{"compound": "CaLaRhCu", "space_group": "Amm2", "method": "r²SCAN", "heat of formation [eV atom⁻¹]": -0.43}
{"compound": "Zr4CN2", "space_group": "I4/mmm", "method": "GGA-PBEsol", "remark": "doubtful: two programs disagree under PBEsol", "heat of formation [eV atom⁻¹]": -1.41}
{"compound": "Ba2AuCu", "space_group": "R3m", "method": "LDA", "remark": "doubtful: it includes the strain energy of another functional's geometry", "heat of formation [eV atom⁻¹]": -0.31}
{"compound": "Mg4Sc4ZnCu", "space_group": "Cmmm", "method": "BEEF-vdW", "heat of formation [eV atom⁻¹]": -0.14}
{"compound": "RbInSe", "space_group": "Cmcm", "method": "GGA-PBEsol", "heat of formation [eV atom⁻¹]": -0.77}
{"compound": "copper germanium selenide", "space_group": "Cmc21", "observed": "Cu2GeSe3 (Cc): formation enthalpy = -173.9 kJ/mol (powder, 298 K, EMF with a solid Cu+ electrolyte)", "method": "HSE", "remark": "doubtful: it includes the strain energy of another functional's geometry", "heat of formation [eV atom⁻¹]": -0.34}
{"compound": "NaAgAl2S4", "space_group": "I-4", "method": "vdW-DF3-opt2", "heat of formation [eV atom⁻¹]": -1.10}
{"compound": "Zr2Mo3Al", "space_group": "R-3m", "method": "r2SCAN+SOC", "heat of formation [eV atom⁻¹]": -0.26}
{"compound": "Sn2S3Se", "space_group": "Imm2", "method": "SCAN", "remark": "doubtful: it includes the strain energy of another functional's geometry", "heat of formation [eV atom⁻¹]": -0.44}
{"compound": "Bi2ScInO", "space_group": "P4/mmm", "method": "HSE", "heat of formation [eV atom⁻¹]": -0.69}
{"compound": "HfZr3N4", "space_group": "Pmmm", "method": "SOGGA11", "heat of formation [eV atom⁻¹]": -1.86}
{"compound": "Ga2AlPBi2", "space_group": "I-4m2", "method": "BLYP", "remark": "doubtful: it includes the strain energy of another functional's geometry", "heat of formation [eV atom⁻¹]": -0.10}